Simulation summary

Within HSE06 hybrid DFT, orthorhombic cesium metaphosphate (CsPO3) (P2_12_12_1) is found to have a calculated min. direct gap of 7.32 eV.

PbAl2O4 (Ama2) was studied in HSE06 hybrid DFT, where its calculated min. direct gap equals 5.04 eV.

triclinic NbIBr3 (P-1) was studied in HSE06 hybrid DFT, where its calculated min. direct gap equals 1.39 eV.

Within GGA-PBE, CsCdBr3 (P63/mmc) is found to have a calculated min. direct gap of 2.92 eV. When it is measured, the optical gap is 4.1 eV (experimental value quoted from earlier work).

Ag2MgSe2 (P-42m) was studied in HSE06 hybrid DFT, where its calculated min. direct gap equals 1.23 eV.

Within GGA-PBE, AgZnPS4 (I-4) is found to have a calculated min. direct gap of 2.45 eV. In the lab, AgZnPS4 (Pna21) shows a band gap of 2.76 eV (powder, optical gap).

monoclinic thorium tellurite (Th(TeO3)2) (P2_1/c) was studied in PBE0, where its calculated min. direct gap equals 5.89 eV, its calculated band gap with SOC equals 5.79 eV and its ρ_calc equals 6.55 g/cc. In experiments on Th(TeO3)2 (cubic), the density is 5.95 g/cm³ (X-ray density, powder X-ray diffraction).

Within HSEsol, orthorhombic Na2ZnSiS4 (Pna2_1) is found to have a calculated min. direct gap of 4.12 eV and a ρ_calc of 2.62 g/cc.

orthorhombic SnICl (Pmn2_1) was studied in HSE06 hybrid DFT, where its calculated min. direct gap equals 3.15 eV.

Within HSE06 hybrid DFT, rhombohedral LiNiRuF6 (R3) is found to have a calculated min. direct gap of 2.83 eV.

monoclinic YHfNbO6 (Pc) was studied in GGA-PBE, where its calculated min. direct gap equals 3.48 eV.

orthorhombic MgBe2Se3 (Cmc2_1) was studied in HSE06 hybrid DFT, where its calculated min. direct gap equals 4.14 eV.